Simulation summary

Formula & Space group & Case & observed & Theory & Result \\
\hline
CdZn$_{3}$Se$_{2}$Te$_{2}$ & Pmm2, orthorhombic & - & - & hybrid DFT (HSE06) & calculated minimum direct band gap 1.766 eV \\
SnPb$_{2}$TeO$_{4}$Br$_{2}$ & Amm2, orthorhombic & -1.2% biaxial strain in the (100) plane & - & hybrid DFT (HSE06) & calculated minimum direct band gap 2.467 eV; hole conductivity effective mass (directional harmonic mean) 1.061 m₀; total energy per atom referenced to zero strain 1.748 meV per atom; direction-averaged in-plane stress σ$_{ip}$ (positive for tension) -1.164 GPa \\
SiO2 & P6322 & - & SiO2 (P42/mnm): optical gap = 8.75 eV (single crystal, 290 K, optical absorption threshold) & DSH & calculated minimum direct band gap 10.62 eV; median optical transition energy 19.35 eV \\
Ca2PtO4 & Cmmm & at 12 GPa & - & DFT (PBEsol) & calculated minimum direct band gap 1.672 eV \\